Within PET-MAD-S 1.6 (machine-learned potential), Li7TaO6 (space group R3) is found to have a V/N of 9.1 Å³ per atom.
SiGe5Sb8 (space group Pm) was studied in DFT (PBEsol), where its V/N equals 32.4 Å³ per atom.
In the lab, Ti3Al (P63/mmc) shows a volume of 16.72 Å³/atom (300 K, diffraction). Ti3Al (trititanium aluminide) (space group P6_3/mmc) was studied in DFT (PBEsol), where its V/N equals 16.1 Å³ per atom.
NaPt3Al (space group P6/mmm) was studied in PET-OMAD-S (machine-learned potential), where its V/N equals 16.8 Å³ per atom.
Within revPBE+D3(BJ), Al4Se3S (space group P3m1) (ε_biax = +3% in the (0001) plane) is found to have a V/N of 24.0 Å³ per atom.
NbPF (space group Cmmm) (-1.2% [010] uniaxial strain) was studied in PET-MAD-S 1.6 (machine-learned potential), where its V/N equals 16.2 Å³ per atom.
Ba2LaCu3O6 (space group P4/mmm) was studied in MACE-MPA-0 (machine-learned potential), where its V/N equals 15.9 Å³ per atom.
V2CN (space group P4/mmm) was studied in DFT-LDA, where its V/N equals 8.4 Å³ per atom.
Experiment gives NbC (Fm-3m) a volume of 11.16 Å³/atom (diffraction). NbC (niobium carbide) (space group P-6m2) was studied in optB88-vdW, where its V/N equals 11.8 Å³ per atom.
Within DFT (PBEsol), GeSiCSn (space group P3m1) is found to have a V/N of 18.4 Å³ per atom.
InBiGaAlSb4 (space group C2) was studied in r2SCAN meta-GGA, where its V/N equals 34.2 Å³ per atom.
In experiments on MgTiO3 (R-3), the volume is 10.26 Å³/atom (diffraction). Within MACE-MPA-0 (machine-learned potential), geikielite (magnesium titanate) is found to have a V/N of 10.6 Å³ per atom.